At the r2SCAN+rVV10 level, Ba2CoSe4 in P2/m shows an atomic volume of 31.9 A^3/atom. According to DFT (PBE), IrMgLaSi2 in P4/nmm, tetragonal has an atomic volume of 20.0 A^3/atom. According to r2SCAN meta-GGA, KPdRuF7 in C2/c has an atomic volume of 16.4 A^3/atom. According to r2SCAN+rVV10, Ba(OH)Cl·2H2O in P4/nmm, tetragonal has an atomic volume of 11.4 A^3/atom. According to r2SCAN meta-GGA, Cs2Cd3S4 in Ibam has an atomic volume of 29.9 A^3/atom. At the r2SCAN+rVV10 level, U2N2Te in I4/mmm shows an atomic volume of 19.1 A^3/atom. Measurements on U2N2Te (I4/mmm) find a volume of 19.80 Å³/atom (diffraction). At the r2SCAN+U level, Mn4Ag3O8 in P2/m, monoclinic shows an atomic volume of 12.6 A^3/atom. According to r2SCAN meta-GGA, Ir2HgLiTe4 in P-3m1, trigonal has an atomic volume of 24.9 A^3/atom.